[DFT-LDA] Sc2RuNi [P4/mmm]: volume = 15 Å³/atom
[HSE] rhombohedral CaSrBr2 [R-3m], -1.5% uniaxial strain along [1-100]: volume = 44 Å³/atom
[r²SCAN] TiNiP [P63/mmc]: volume = 13 Å³/atom
[r²SCAN] orthorhombic NiGe [Pnma], +3% uniaxial strain along [010]: volume = 13 Å³/atom [measured: unstrained NiGe (Pnma): volume = 13.40 Å³/atom (diffraction)]
[GGA-PBEsol] tetragonal Al5ScN6 [P-4m2], +0.8% biaxial strain in the (110) plane: volume = 11 Å³/atom
[GGA-PBEsol] Hf4GeSn3 [P-43m]: volume = 32 Å³/atom
[PET-MAD-S 1.6 (machine-learned potential)] tetragonal MgBaK2P2 [P-4m2]: volume = 33 Å³/atom
[rVV10+SOC] SiGe [P3m1], +4.5% biaxial strain in the (0001) plane: volume = 24 Å³/atom
[MS-PBEl] monoclinic CdSnGeZnO4 [Pm]: volume = 15 Å³/atom
[PET-MAD-S 1.6 (machine-learned potential)] tetragonal ZnHgCd2Se4 [P-4m2]: volume = 27 Å³/atom
[LAK] α′-InAg3, +0.5% uniaxial strain along [111] (remark: doubtful: the k-mesh, or the interpolation on it, may be too coarse): volume = 21 Å³/atom [measured: unstrained InAg3 (Pm-3m): volume = 17.79 Å³/atom (diffraction)]
[GGA-PBEsol] NiAuAl2 [R3m]: volume = 15 Å³/atom
[TM] Cu3Au-type Ni3Mn, +1.6% biaxial strain in the (001) plane: volume = 11 Å³/atom [measured: unstrained Ni3Mn (Pm-3m): volume = 11.60 Å³/atom (diffraction)]
[GGA-PBEsol] Ta5Mo [C2/m]: volume = 17 Å³/atom
[SevenNet-l3i5 (machine-learned potential)] cubic Ta3S [Pm-3n]: volume = 17 Å³/atom
[r²SCAN] tetragonal rubidium [I4/mmm]: volume = 95 Å³/atom [measured: Rb (Im-3m): volume = 88.56 Å³/atom (90 K, diffraction)]
[HSE12s+SOC] cubic SnTi3O8 [P-43m]: volume = 9 Å³/atom
[PET-MAD-S 1.6 (machine-learned potential)] trigonal Zn5Be3S7Se [P3m1]: volume = 18 Å³/atom
[SevenNet-0+D3(BJ) (machine-learned potential)] rhombohedral ZnGaScO4 [R3m], +1.5% biaxial strain in the (0001) plane: volume = 12 Å³/atom
[SevenNet-0 (machine-learned potential)] tetragonal AgLi3Br4 [I-42m]: volume = 27 Å³/atom
[r²SCAN] CaCd3O4 [Cmmm]: volume = 13 Å³/atom
[r²SCAN] trigonal Sn2Ge3C [P3m1]: volume = 22 Å³/atom
[SG4] tetragonal vanadium diantimonide [I4/mcm]: volume = 19 Å³/atom [measured: volume = 20.18 Å³/atom (293 K, diffraction)]
[GGA-PBEsol] tetragonal AlZn2NaS4 [I-42m]: volume = 21 Å³/atom